First-principles data

Task: estimate the HSEsol result for a freestanding sheet of SbAsP2 (P1) (1 layer).
Answer: calculated VBM–CBM gap 0.9 eV

Q: What does GGA-PBEsol give for Ni2GeSi (P21)?
A: The density of states within about 0.2 eV of the Fermi energy is 0.360 states/eV per atom.

Task: estimate the GGA-PBEsol result for Si replacing Ga in CsCl-type IrGa (Pm-3m) (1 in 16).
Answer: calculated E_LUMO − E_HOMO 0.000 eV

Task: estimate the r²SCAN+D3(BJ) result for the InGaNAs(11-20) surface (P3m1) (7.2 Å film) (remark: doubtful: it includes the strain energy of another functional's geometry).
Answer: specific surface energy 0.0 J/m^2

Task: estimate the GGA-PBE result for a neutral H interstitial in Au2Cu (P-3m1) (27-atom cell).
Answer: greatest distance moved by any host atom 0.097 Å

Task: estimate the PBE0 result for Ag replacing Si (site 1 of 2) in GeSi3O8 (Immm) (1 in 9) (remark: doubtful).
Answer: calculated largest Eg near the Fermi energy 3.076 eV, total spin moment per cell 0.000 Bohr magnetons and maximum spin magnetic moment on a single atom 0.000 Bohr magnetons

Task: estimate the HSE result for a sheet of BiSbTe3 (R3m) (1 layer).
Answer: calculated minimum direct band gap 1.340 eV

Task: estimate the GGA-PBEsol result for the δ′-dititanium nitride(110) surface (4.4 Å film).
Answer: work function Φ 3.3 eV

Task: estimate the GGA-PBEsol result for a (001)-oriented film of niobium monoboride (NbB) (about 8 Å thick, with Ta for the outermost Nb).
Answer: density of states within about 0.2 eV of the Fermi energy 0.268 states/eV per atom

Q: What does PET-OMAD-S (machine-learned potential) give for Al4AsSb3 (R3m)?
A: The enthalpy of formation is -0.2 eV per atom.

Q: What does HSE06@PBE give for the GeSi2N4(010) surface (P21/m) (7.4 Å film)?
A: The calculated VBM–CBM gap is 2.3 eV.

Q: What does GGA-PBEsol give for the (11-20) surface of GaAlPSb (P3m1) (16.4 Å film)?
A: The specific surface energy is 0.4 J/m^2.

Task: estimate the GGA-PBE result for a neutral Ga-on-As antisite defect in gallium(III) arsenide (GaAs) (54-atom cell) (remark: doubtful: the moment doesn't fit the electron count, so bands are partly filled on this k-mesh).
Answer: total spin moment per cell 0.750 Bohr magnetons and maximum spin magnetic moment on a single atom 0.066 Bohr magnetons

Task: estimate the SCAN result for fcc Ca (Fm-3m).
Answer: V/N 43 Å³/atom
Experiment gives Ca (Fm-3m) a volume of 43.34 Å³/atom (diffraction).

Q: What does GGA-PBEsol give for the Ga2Al3P2As3(010) surface (Cm) (7.9 Å film)?
A: The ionization potential is 5.4 eV.

Q: What does GGA-PBEsol give for a neutral vacancy on the Cs sublattice in Cs2CuF6 (Fm-3m) (36-atom cell, from the pure elements)?
A: The formation energy is 6.5 eV.

Q: What does PET-OMat-S (machine-learned potential) give for Pd5Pt3Ge4Si4 (Pm)?
A: The compression modulus is 139 GPa.

Q: What does HSE06@PBE give for the (100) surface of Ag3Cl2Br (Immm) (8.0 Å film)?
A: The electron affinity is 4.3 eV.

Q: What does PET-MAD-S 1.6 (machine-learned potential) give for MgCdSSe (P3m1)?
A: The V/N is 26 Å³/atom.

Q: What does rSCAN give for As substituting for N in wurtzite AlN (P63mc) (1 in 18) (remark: doubtful: it includes the strain energy of another functional's geometry)?
A: The substitution energy E_sub is 5.7 eV.

Task: estimate the GGA-PBE result for CoCuAl2 (P4/mmm) (remark: without LO-TO splitting).
Answer: highest Γ-point phonon frequency 357 cm-1

Q: What does GGA-PBEsol give for the (100) surface of Ta2Ga3 (P4/m) (22.1 Å film)?
A: The work function Φ is 4.3 eV.

Q: What does GGA-PBEsol give for Pb9Cd3SeS5Te6 (Cm) (remark: doubtful)?
A: The electron band mass is 0.18 m_e.

Q: What does GGA-PBEsol give for NaBaIn2GaP4 (P-42m)?
A: The calculated VBM–CBM gap is 0.0 eV.

Task: estimate the revPBE result for Ge replacing Sb in In3As2Sb (I-4m2) (1 in 5) (remark: doubtful: it includes the strain energy of another functional's geometry).
Answer: substitution energy E_sub 0.9 eV

Task: estimate the PBE+D3(BJ) result for Se replacing S (site 3 of 6) in W2SnS6 (P3m1) (1 in 24).
Answer: cell length a 3.299 Å, lattice parameter c 18.04 Å, mean dopant–neighbour distance over the 3 closest atoms 2.562 Å and atomic volume change ΔΩ/Ω0 0.535 %

Q: What does PET-MAD-S 1.6 (machine-learned potential) give for Ge2Si3C3Sn2 (R3m)?
A: The Voigt–Reuss–Hill shear modulus is 70.16 GPa, the Young's modulus E in the Hill approximation is 175.1 GPa, the stiffness matrix element C11 is 202.6 GPa, the stiffness matrix element C12 is 68.36 GPa, the stiffness matrix element C13 is 60.58 GPa and the stiffness matrix element C33 is 264.4 GPa.

Task: estimate the DFT-LDA result for the RuRhAl2(110) surface (P4/mmm) (10.5 Å film).
Answer: density of states within about 0.2 eV of the Fermi energy 0.607 states/eV per atom

Q: What does PBE+D3(BJ) give for a freestanding sheet of H2P2ZrO6 (P-3m1) (1 layer)?
A: The ionization potential is 6.5 eV.

Q: What does B3LYP+D3(BJ)-ATM give for the ScInN2(11-20) surface (P3m1) (3.6 Å film)?
A: The electron affinity is 2.4 eV.

Q: What does GGA-PBEsol give for a (100) film of LaMnAs (about 8 Å thick (on the ordered crystal's own axes))?
A: The cell length a is 3.998 Å, the b lattice parameter is 7.474 Å, the average nearest-neighbor distance is 2.521 Å and the out-of-plane distance between the outermost atoms is 6.238 Å.

Task: estimate the GGA-PBE result for ringwoodite (dimagnesium silicate).
Answer: enthalpy of formation -2.8 eV per atom
Experimentally, it has a formation enthalpy of -2127 kJ/mol (ringwoodite, 298 K).